Computed values

With AFQMC on the volume (with the RPA's size correction), we obtain for NaAlSe2 in I4/mcm, no. 140 a bulk modulus from auxiliary-field quantum Monte Carlo of 31.9 GPa, a volume from auxiliary-field quantum Monte Carlo of 22.58 A^3/atom and a relative change in cell volume on going from DFT to auxiliary-field QMC of -2.4 %. Experimentally, NaAlSe2 (C2/c) has a volume of 24.88 Å³/atom (diffraction).

With AFQMC on the volume (with the RPA's size correction), we obtain for ordered Sr0.5Ca0.5O2 in C2, no. 5 a bulk modulus from auxiliary-field quantum Monte Carlo of 74.9 GPa, a volume from auxiliary-field quantum Monte Carlo of 13.99 A^3/atom and a relative change in cell volume on going from DFT to auxiliary-field QMC of 1.0 %.